Compound	Space group	System	experiment	Functional	Remark	Result
monoclinic Al2Ga3In5Sb10	Pm	-	-	r2SCAN	doubtful: the gap is so narrow that the bands may be inverted	harmonic mean of the directional hole effective masses 0.056 mₑ
2H-molybdenum ditelluride	P6_3/mmc	ultrathin sheet, 3-layer	-	LDA	-	harmonic mean of the directional hole effective masses 1.354 mₑ
monoclinic Hf2SnSiO8	P2	-	-	PBE	doubtful	harmonic mean of the directional hole effective masses 2.045 mₑ
monoclinic Ti4N4SO	Cm	-	-	PBE	doubtful	harmonic mean of the directional hole effective masses 3.466 mₑ
orthorhombic BiAgO2	Pmc2_1	-	-	PBEsol	doubtful	harmonic mean of the directional hole effective masses 0.789 mₑ
orthorhombic silicon diselenide	Fdd2	-	-	LAK	-	harmonic mean of the directional hole effective masses 2.071 mₑ
orthorhombic copper(I) sulfate	Fddd	ultrathin sheet, 3-layer	-	rVV10	-	harmonic mean of the directional hole effective masses 6.144 mₑ
orthorhombic Hf3SnO8	Immm	-	-	r2SCAN	-	harmonic mean of the directional hole effective masses 1.910 mₑ
rhombohedral Zn2PI	R3m	ultrathin sheet, 1 monolayer	-	PBE+D3(BJ)	-	harmonic mean of the directional hole effective masses 0.182 mₑ
monoclinic SnHfSe4	C2/m	-	-	PBE+D3(BJ)	-	harmonic mean of the directional hole effective masses 0.351 mₑ
3R-MoS2	R3m	-	MoS2 (2H, P63/mmc): hole mass 0.8 m_e (in the basal plane, 20 K, ARPES)	rSCAN	-	harmonic mean of the directional hole effective masses 0.658 mₑ
monoclinic AlGaS3	Cc	-	-	PW91	-	harmonic mean of the directional hole effective masses 1.433 mₑ
Hf2ZrSnTi4O16	C2	-	-	r2SCAN	-	harmonic mean of the directional hole effective masses 2.280 mₑ
trigonal Zn2CdMgO4	P3m1	-	-	PBE	-	harmonic mean of the directional hole effective masses 0.500 mₑ; modulus of rigidity (Hill average) 35.28 GPa; Hill Young's modulus EH 95.79 GPa; elastic stiffness coefficient c11 157.2 GPa; elastic stiffness coefficient c12 87.26 GPa
AuBr	P42/ncm	sheet, 4 layers	-	r2SCAN+D3(BJ)	doubtful	harmonic mean of the directional hole effective masses 0.498 mₑ
tetragonal LaSiGeNbO8	I-4m2	-	-	PBEsol	doubtful	harmonic mean of the directional hole effective masses 1.007 mₑ
La2ScInO6	P21/c	-	-	LDA	-	harmonic mean of the directional hole effective masses 1.145 mₑ
monoclinic Al6P2As3Sb	Cm	-	-	SCAN	-	harmonic mean of the directional hole effective masses 0.318 mₑ
monoclinic ordered WSe0.5Te1.5	C2/m	ultrathin sheet, 1 monolayer	-	GLLB-SC	-	harmonic mean of the directional hole effective masses 0.443 mₑ
trigonal Sr2Br2ClI	P3m1	-	-	LDA	-	harmonic mean of the directional hole effective masses 2.132 mₑ; largest normal-mode wavenumber at the simulation cell's Brillouin-zone center 189.6 1/cm
monoclinic AlGa2ScIn2N6	Cm	-	-	PBEsol	-	harmonic mean of the directional hole effective masses 1.167 mₑ; excess enthalpy over a mechanical mixture of Cm In2Ga3AlN6 and Cm In2Sc3AlN6 22.16 meV per atom
monoclinic SnGe5C6	Cm	-	-	GFN1-xTB (tight binding)	-	harmonic mean of the directional hole effective masses 0.481 mₑ
monoclinic Al4GeO8	C2/m	-	-	LAK	-	harmonic mean of the directional hole effective masses 4.851 mₑ
monoclinic GaAlIn2Sc2N6	Pm	-	-	PBEsol	-	harmonic mean of the directional hole effective masses 0.647 mₑ
tetragonal PtLi2H4	I4/mmm	-	-	r2SCAN	doubtful	harmonic mean of the directional hole effective masses 1.352 mₑ
In9Al2GaTe3Se9	P31m	-	-	PBE+D3(BJ)	doubtful: the gap is so narrow that the bands may be inverted	harmonic mean of the directional hole effective masses 0.297 mₑ
GaS	P-6m2	sheet, 1 layer	-	r2SCAN+rVV10	-	harmonic mean of the directional hole effective masses 3.432 mₑ
trigonal ordered CdTe0.125Se0.875	P3m1	-	-	r2SCAN	-	harmonic mean of the directional hole effective masses 0.254 mₑ
monoclinic ordered HfS1.5Se0.5	Cm	ultrathin sheet, 2-layer	-	LDA	-	harmonic mean of the directional hole effective masses 0.209 mₑ
tetragonal InSc2Y2N5	I4/mmm	-	-	LDA	doubtful: the gap is so narrow that the bands may be inverted	harmonic mean of the directional hole effective masses 0.363 mₑ
monoclinic AlGa3In2P6	C2	-	-	LDA	-	harmonic mean of the directional hole effective masses 0.204 mₑ
orthorhombic ordered Zn0.25Cd0.75P2	C222	-	-	PBEsol	doubtful	harmonic mean of the directional hole effective masses 0.634 mₑ